DFT results

Calculations on ZrCrN2 in P4/mmm with MS2 yield a calculated E_gap of 0.00 eV.
With PBE+D3(BJ), we obtain for zinc aluminate spinel (-0.8% equibiaxial strain in (001)) a calculated Eg^dir of 3.893 eV.
With PBE, we obtain for Hg₅Se₂Te₃ in R3m (+2% equibiaxial strain in (001)) a c-axis length of 55.43 Å, a mass density of 7.282 g cm⁻³, an average nearest-neighbour interatomic distance of 2.794 Å, a shortest Te–neighbor distance in the first coordination shell of 2.865 Å, a maximum distance from Te to its first-shell neighbors of 2.884 Å and an out-of-plane strain normal to (001) of -1.426 %.
Calculations on Ni₃Pd in Fm3̄m (at 5 GPa) with LDA yield a density of electronic states g(E) within roughly 0.2 eV on either side of the Fermi level of 1.831 states/eV per atom, an avg. Fermi velocity vF of 2.185 10⁵ m/s, a spin polarisation near the Fermi level of -45.03 % and a largest local spin magnetic moment μ_spin of 0.533 Bohr magnetons.
Calculations on FeGa2Te4 in P-42m with PBEsol yield a density of electronic states g(E) within roughly 0.4 eV on either side of the Fermi level of 0.447 states/eV per atom and a largest local spin magnetic moment μ_spin of 2.939 Bohr magnetons.
With PBE, we obtain for Fe₂CoPt₅ in P4/mmm a magnetic moment of 1.24 μ_B/atom.
With LDA, we obtain for MgLi₂ in Fd3̄m (-1% equibiaxial strain in (001)) a density of electronic states g(E) within roughly 0.2 eV on either side of the Fermi level of 0.518 states/eV per atom, a ΔE vs. the undeformed cell of 0.672 meV per atom and a mean biaxial stress (tension positive) of -0.545 GPa.
Calculations on WMoTe4 in P-6m2 (at 1.5 GPa) with r2SCAN+rVV10 yield a hole conductivity effective mass (directional harmonic mean) of 1.230 m_e.
Calculations on delta′-NbN in P63/mmc (started as NiAs type) with PBE yield a cell volume per atom of 10.9 Å3/atom. Experiment gives NbN (P63/mmc) a volume of 10.55 Å³/atom (diffraction).
Calculations on Pb₂C in Imma with PBEsol yield a cell volume per atom of 24.0 Å3/atom.
With PBE, we obtain for β-tridymite SiO2 in P63/mmc an E_form of -2.69 eV/atom. Measurements on SiO2 (alpha quartz, P3121) find a formation enthalpy of -910.94 kJ/mol.
Calculations on Ba₃ZrTi₂O₉ in Pmm2 with HSEsol yield a calculated Eg^dir of 4.016 eV.